Computed values

InFeO₃ [R3̄c]
functional: SevenNet-0 (machine-learned potential)
remark: without LO-TO splitting
highest phonon wavenumber at q = 0 (without LO–TO splitting): 534 cm⁻¹

defect chalcopyrite CdAl2Te4 [I-4], -1% uniaxial strain along [100]
functional: MACE-MPA-0 (machine-learned potential)
volume per atom: 34 A^3/atom

Pb3SnRu2O9 [P4/mmm], +1.5% biaxial strain in the (110) plane
functional: PBEsol
lattice parameter a: 3.990 Å
length of lattice vector c: 12.12 Å
crystal density: 9.355 g/cm³
avg. NN distance rNN: 2.143 Å
shortest Ru–X distance (X in the first shell): 1.956 Å
maximum first-shell bond length around ruthenium: 1.995 Å

Ti₆SeS₅ [P6̄m2], +1.5% biaxial strain parallel to (0001), zero out-of-plane strain
functional: PBEsol
density of electronic states g(E) within roughly 0.4 eV on either side of the Fermi level: 0.628 states/eV per atom
E_strain: 5.760 meV/atom
average in-plane stress (σxx + σyy)/2 (tensile > 0): 4.347 GPa

Ni₂Cu₂N [P4/mmm]
functional: r2SCAN
ΔHf: 0.2 eV/atom

Mg₂SiGeO₆ [R3]
functional: PBE
me*: 0.39 m_e

TiWNbC₂ [R3m]
functional: r2SCAN
crystal density: 9.538 g/cm³
avg. NN distance rNN: 2.137 Å
lattice parameter a: 3.100 Å
length of lattice vector c: 21.88 Å
Nb-site bond length averaged over the 6 nearest neighbours: 2.240 Å

CuRh2O4 [Fd-3m], +1% biaxial strain in the (001) plane
functional: PBEsol
volume per atom: 11 A^3/atom
expt.: unstrained CuRh2O4 (I41/amd): volume 10.76 Å³/atom (295 K, diffraction)

orthorhombic ZnSnN2 [Pna21]
functional: PET-OMat-S (machine-learned potential)
volume per atom: 14 A^3/atom

TiAu2 [I4/mmm], +1.6% biaxial strain in the (001) plane
functional: MACE-MPA-0 (machine-learned potential)
remark: without LO-TO splitting
highest phonon wavenumber at q = 0 (without LO–TO splitting): 198 cm⁻¹

WMoS4, sheet, +0.75% uniaxial strain along a shortest lattice vector
functional: PBE
E_strain: 0.588 meV/atom
2D uniaxial stress σ (positive in tension): 0.955 N/m

CdZnSe₂ [P3m1]
functional: r2SCAN+SOC
remark: doubtful: it includes the strain energy of another functional's geometry
ΔHf: -0.8 eV/atom

Pb2SSe [P21/m]
functional: PBE
remark: doubtful
hole eff. mass (directional harmonic avg.): 0.140 m_e

α-LiAlO2 [R-3m], +1% uniaxial strain along [0001]
functional: PET-OMat-S (machine-learned potential)
remark: without LO-TO splitting
highest phonon wavenumber at q = 0 (without LO–TO splitting): 698 cm⁻¹

Hf₃V₂Sn₃ [P6₃/mcm]
functional: PBE
lattice parameter a: 8.188 Å
length of lattice vector c: 5.418 Å

MgCuN [F4̄3m]
functional: LAK
calculated Eg: 0.0 eV